## HfMo3S8 (P-6m2)
TPSS results
electronic DOS in a window of about ±0.4 eV centered on the Fermi energy: 0.104 states/eV per atom

## trigonal CdPbTe2 (P3m1, #156)
revPBE results
remark: doubtful: it includes the strain energy of another functional's geometry
formation energy per atom: -0.4 eV per atom

## cubic Al3Co (Pm-3m, #221), under uniaxial strain of -1.5% in the [111] direction
MEAM (force field) results
remark: without LO-TO splitting
highest-frequency Γ mode without LO–TO splitting: 409 cm-1

## cubic Heusler GaMn3
r²SCAN results
electronic DOS in a window of about ±0.2 eV centered on the Fermi energy: 0.452 states/eV per atom
mean Fermi velocity ⟨vF⟩: 2.878 10⁵ m/s
largest local magnetic moment (spin contribution): 3.366 Bohr magnetons
expt.: GaMn3 (I4/mmm): ordered moment 3 μB (powder, for Mn, neutron diffraction)

## cubic CuS (copper(II) sulfide) (Fm-3m, #225), keeping the CuSe lattice
GGA-PBEsol results
⟨dNN⟩: 2.526 Å
mean S-site bond distance (CN = 6): 2.526 Å

## tetragonal Hf2SrBaO6 (P4/mmm, #123), under uniaxial strain of -1% in the [001] direction
r²SCAN results
volume per atom: 14 Å3/atom

## monoclinic Mo2WNb (Pm, #6), (001) biaxial strain, ε = +3%
GGA-PBEsol results
electronic DOS in a window of about ±0.2 eV centered on the Fermi energy: 0.447 states/eV per atom

## monoclinic TaTiSi4 (P21/m, #11)
LAK results
electronic DOS in a window of about ±0.4 eV centered on the Fermi energy: 0.359 states/eV per atom

## SnTiC2 (R-3m)
SevenNet-l3i5 (machine-learned potential) results
volume per atom: 12 Å3/atom

## WMo3STe7 (Pm)
optB88-vdW results
formation energy per atom: -0.2 eV per atom

## orthorhombic NiAuPtFe (Pmmm, #47), at 4 GPa
GGA-PBE results
volume per atom: 14 Å3/atom

## orthorhombic CuAg2Co (Pmm2, #25), at 3 GPa
LDA results
net magnetization: 0.4 Bohr magnetons per atom

## tetragonal lanthanum oxychloride, (001) biaxial strain, ε = -3%
GGA-PBEsol results
computed energy gap: 3.7 eV

## Pb2ZrHfO6 (Pmm2)
GGA-PBE results
conduction-band effective mass: 0.35 m_e

## Mg2CdO3 (C2/m), +0.75% biaxial strain in the (100) plane
LDA results
conduction-band effective mass: 0.27 m_e

## tetragonal In2Ca2O5 (I4/mmm, #139)
r²SCAN results
remark: without LO-TO splitting
highest-frequency Γ mode without LO–TO splitting: 946 cm-1

## Mg3CdZn4O8 (Pm), +2.4% biaxial strain in the (001) plane
r²SCAN results
distance from cadmium to the furthest atom in its first coordination sphere: 2.245 Å
strain along the (001) plane normal: -2.671 %

## rhombohedral Rh4NbScLi2 (R-3m, #166)
MS2 results
electronic DOS in a window of about ±0.2 eV centered on the Fermi energy: 0.518 states/eV per atom

## rhombohedral NbTaLi2O6 (R3, #146), (11-20) biaxial strain, ε = -2.25%
PET-OMat-S (machine-learned potential) results
volume per atom: 11 Å3/atom

## Y3Sc2AlN6 (P3m1), P3m1 order with 7% unlike pairs
GGA-PBE results
mass per unit volume: 5.125 g/cm^3
⟨dNN⟩: 2.317 Å
a-axis lattice constant: 3.297 Å
unit-cell edge length c: 32.19 Å

## willemite-II Si3N4 (I-43d), +3% uniaxial strain along [001], other dimensions held
GGA-PBE results
remark: doubtful
orientationally averaged effective hole mass (harmonic average): 1.387 m_e

## orthorhombic ordered In0.75Ga0.25P (Pmm2, #25), (001) biaxial strain, ε = +3%
PBE+D3(BJ) results
orientationally averaged effective hole mass (harmonic average): 0.131 m_e

## monoclinic Ni3Pt (C2/m, #12)
GGA-PBEsol results
net magnetization: 0.6 Bohr magnetons per atom
expt.: Ni0.75Pt0.25 (alloy): saturation moment per atom 0.44 μB

## trigonal AlInCu2O4 (P-3m1, #164)
GGA-PBEsol results
remark: doubtful
orientationally averaged effective hole mass (harmonic average): 3.128 m_e

## W3VGeSi7 (I4mm)
PET-OMAD-S (machine-learned potential) results
bulk modulus B0: 202 GPa

## monoclinic ordered Zn0.25Cd0.75S (Cm, #8)
GGA-PBE results
formation energy per atom: -0.7 eV per atom

## orthorhombic ordered Ge0.5Si0.5O2 (Cmmm, #65), +3% (001) biaxial strain, out-of-plane dimension fixed
WC results
computed energy gap: 2.3 eV

## monoclinic ordered Ba0.25Sr0.75Pb (Cm, #8), (001) biaxial strain, ε = -0.5%
GGA-PBE results
distance from lead to the furthest atom in its first coordination sphere: 3.870 Å
strain along the (001) plane normal: 0.279 %

## orthorhombic TiZrSn2O6 (Pmm2, #25)
r²SCAN results
formation energy per atom: -2.5 eV per atom

## tetragonal ordered Ge0.9Si0.1 (I-4m2, #119)
GFN1-xTB (tight binding) results
elastic constant C44: 40.55 GPa

## 51R-silicon carbide, under uniaxial strain of +1.5% in the [0001] direction
MACE-MPA-0 (machine-learned potential) results
total energy per atom referenced to zero strain: 3.799 meV atom⁻¹
σ_uniaxial (tensile > 0): 7.603 GPa

## hexagonal AlScY2O6 (P-6m2, #187), +1% (0001) biaxial strain, out-of-plane dimension fixed
LDA results
computed energy gap: 3.1 eV